DFT results

compound  space group  system  functional  remark  result  experiment
Ta3Nb7  C2/m  +1% biaxial strain in the (010) plane, other dimensions held  HSE  -  mean density of states in a window of roughly ±0.2 eV centred on E_F 1.195 states/eV per atom  -
Li2HgGeS2Se2  Fmm2  -  GGA-PBEsol  -  cell volume per atom 22 Å3/atom  -
Sc2NiAl4Ge2  I4/mmm  -  r²SCAN  -  mean density of states in a window of roughly ±0.2 eV centred on E_F 0.329 states/eV per atom  -
Pt2ZnGe2  P-3m1  at 2 GPa  r²SCAN  -  mean density of states in a window of roughly ±0.2 eV centred on E_F 0.387 states/eV per atom  -
V2Al  I4/mmm  -  PET-OMat-S (machine-learned potential)  -  lowest optical phonon frequency at Γ (imaginary shown as negative) 259.4 cm⁻¹  -
SrAuGe2  Cmcm  +2% biaxial strain in the (001) plane, other dimensions held  BEEF-vdW  -  mean density of states in a window of roughly ±0.2 eV centred on E_F 0.381 states/eV per atom  -
NiCuAl4  C2/m  -  rVV10  -  mean density of states in a window of roughly ±0.2 eV centred on E_F 0.411 states/eV per atom  -
C6H16Cu2N2O12  P-1  -  r²SCAN+rVV10  -  cell volume per atom 9 Å3/atom  volume = 9.22 Å³/atom (293 K, diffraction)
Mn2Ni2Au  P4/mbm  -  GGA-PBEsol  -  magnetic moment 1.5 μ_B/atom  -
ScZrNi4Al2  P-6m2  -  r²SCAN  -  mean density of states in a window of roughly ±0.2 eV centred on E_F 0.728 states/eV per atom; Hill-averaged shear modulus G_H 54.36 GPa; VRH-averaged elastic modulus E 144.7 GPa; elastic constant C11 227.6 GPa; elastic constant C12 115.9 GPa; elastic constant C13 100.5 GPa  -
Tl2CrFCl3  Immm  -  CHGNet 0.3.0 (machine-learned potential)  -  cell volume per atom 27 Å3/atom  -
C6Br3F3  C2/c  -  LDA  doubtful: it includes the strain energy of another functional's geometry  ΔE_f -0.4 eV per atom  -
TiCrAs  P-62m  -  LAK  -  mean density of states in a window of roughly ±0.2 eV centred on E_F 0.583 states/eV per atom  -
ZrNi2P2  I4/mmm  -  MS-PBEl  -  589 nm reflectivity 52.30 %; refractive index n (λ = 589 nm) 3.110; extinction coefficient at 589 nm 3.031; refractive index n (λ = 193 nm) 2.263; extinction coefficient at 193 nm 2.213  -
HfNb4  C2/m  -  GGA-PBEsol  -  calculated E_g 0.0 eV  -
Fe6Al2GaB6  C2/m  -  r²SCAN  doubtful: it includes the strain energy of another functional's geometry  ΔE_f -0.2 eV per atom  -
C14H16Cu2N8S4  P-1  at 1 GPa  r²SCAN+D3(BJ)  -  cell volume per atom 10 Å3/atom  C14H16Cu2N8S4 (P-1) at ambient pressure: volume = 11.05 Å³/atom (100 K, diffraction)
CaCrO2  P4/mmm  -  LDA (VWN)  not the ground state  magnetic moment 0.7 μ_B/atom  -
Ta7V  Pmmm  -1.6% biaxial strain in the (100) plane  PET-OMat-S (machine-learned potential)  -  strain energy E_s 5.232 meV per atom; half-trace of the in-plane stress tensor (compression negative) -3.090 GPa  -
HgVS2  Pmc21  spins ferromagnetic  LDA  -  calculated E_g 0.0 eV  -
HfMnAg  I4mm  -  PBEsol+SOC  -  mean density of states in a window of roughly ±0.2 eV centred on E_F 0.846 states/eV per atom; max. atomic spin moment m_s 2.904 μB; maximum absolute local orbital moment 0.025 μB  -
C2H4Sb4  P21/c  +1% biaxial strain in the (010) plane  rVV10  -  mean density of states in a window of roughly ±0.4 eV centred on E_F 0.178 states/eV per atom; strain energy E_s 0.608 meV per atom; half-trace of the in-plane stress tensor (compression negative) 0.499 GPa  -
YCoF6  R-3  on the lattice of InCoF6  rMS-RPBEl  -  magnetic moment 0.5 μ_B/atom  -
MgV2O5  Cmcm  at 12 GPa  r²SCAN  doubtful  hole effective mass m_h* harmonically averaged over directions 4.103 mₑ  -
SnBiSe2  P21/m  -  LDA  doubtful: it includes the strain energy of another functional's geometry  ΔE_f -0.3 eV per atom  -
PtSi2O4  P21/c  -  rev-vdW-DF2  -  electron effective mass 0.68 mₑ  -
Zr2IrGa3  R-3m  -  PET-OMat-S (machine-learned potential)  -  ΔE_f -0.6 eV per atom  -
LuGaSn2  P4/nmm  -  PET-OMAD-S (machine-learned potential)  without LO-TO splitting  highest phonon wavenumber at q = 0 (without LO–TO splitting) 159 cm⁻¹  -
ScCu2O4  I41/a  -  r²SCAN  -  ΔE_f -1.8 eV per atom  -
Co13Ir3  P4/mmm  -  HSE  -  calculated E_g 0.0 eV  -
PtAgO2  P2/m  -  GGA-PBEsol  -  length of lattice vector a 6.183 Å; b-axis lattice constant 3.093 Å; length of lattice vector c 6.327 Å; mass density 10.41 g/cc; nearest-neighbor distance averaged over all atoms 2.048 Å; cell angle beta (conventional cell) 118.0 deg  -
Y4S3O4  Amm2  -  r²SCAN50  -  calculated E_g (direct) 5.879 eV  -